First-principles data

KCu2Mo2Cl9 (space group R32) was studied in DFT (r2SCAN), where its net magnetic moment equals 0.00 μB/atom.

Within r²SCANh, Rb$_{2}$PdAu$_{2}$(CN)$_{4}$ (space group P$\bar{1}$) is found to have a net magnetic moment of 0.00 μB/atom.

FeNiBe$_{6}$ (space group Pmmm) was studied in DFT (r2SCAN), where its net magnetic moment equals 0.00 μB/atom.

Experiment gives VI3 (R-3) a saturation moment per atom of 0.3 μB (magnetization). Within r²SCAN+rVV10, VI3 (space group P63/mcm) (remark: the magnetic order is undecided) is found to have a net magnetic moment of 0.50 μB/atom.